1. Mn3Ni3SbP2 [#174], biaxially strained by +1.2% in the (0001) plane: PBE theoretical VBM–CBM gap 0.00 eV
2. β-InSe [P63/mmc]: HSE06@PBE theoretical VBM–CBM gap 0.98 eV; vs measured: band gap = 1.34 eV (single crystal, 17 K, optical absorption edge)